Computed values

| formula | space group | case | measured | method | remark | result |
|---|---|---|---|---|---|---|
| (0001)-oriented hexagonal WS2 surface | P-6m2 | S-terminated, with W, S, S, W, S and S beneath, from the bulk band edges | WS2 (R3m): electron affinity = 3.62 eV (film, 1 layer, inverse photoemission with UPS) | r²SCAN+rVV10 | - | electron affinity 4.12 eV |
| (11-20)-oriented hexagonal RbMg(CO3)F surface | P-62m | MgF-terminated, with Mg2OF2 beneath, from the bulk band edges | - | r2SCAN | - | electron affinity 0.43 eV |
| LaV3O9 | P21/m | Cl on O's site, site 2e at 0.07 0.25 0.35 | - | r²SCAN with HSE06 band edges | further charges may be stable | zero phonon line (hole capture at charge 0) 2.74 eV; relaxation energy (hole capture at charge 0) 0.88 eV; mean phonon energy (hole capture at charge 0) 75 meV; lower bound on the Huang Rhys factor (hole capture at charge 0) 11.7; classical barrier to nonradiative capture (hole capture at charge 0) 0.97 eV; emission peak if radiative (hole capture at charge 0) 1.85 eV |
| (010)-oriented monoclinic NdNbO4 surface | C2/c | terminated by 2 O, with Nd beneath | - | r2SCAN | 4f levels left out | tensile surface stress averaged over directions 1.2 N/m |
| (011)-oriented monoclinic Ge3F8 surface | P21/c | Ge-terminated, with F beneath | - | r²SCAN+rVV10 | - | surface energy 0.39 J/m2 |
| orthorhombic Nb2B3 | Cmcm | dilute Sc_{Nb} center | - | r2SCAN | with a chemical potential of -1.39 eV for the replaced atom | heat of solution from its element -2.40 eV |
| monoclinic HgTeCl | C2/m | - | - | r²SCAN+rVV10 | - | exfoliation energy 25.6 meV/Å²; exfoliation energy 139 meV/atom; layer ionisation energy 5.60 eV |
| trigonal LiCaYBr6 | P-31c | O_{Br} center, under the most favorable growth conditions for the defect | - | r²SCAN+rVV10 with HSE06 band edges | - | formation energy with Fermi level at valence band top (charge +1) 2.59 eV; formation energy with Fermi level at valence band top (charge 0) 2.85 eV; formation energy with Fermi level at valence band top (charge -1) 4.17 eV |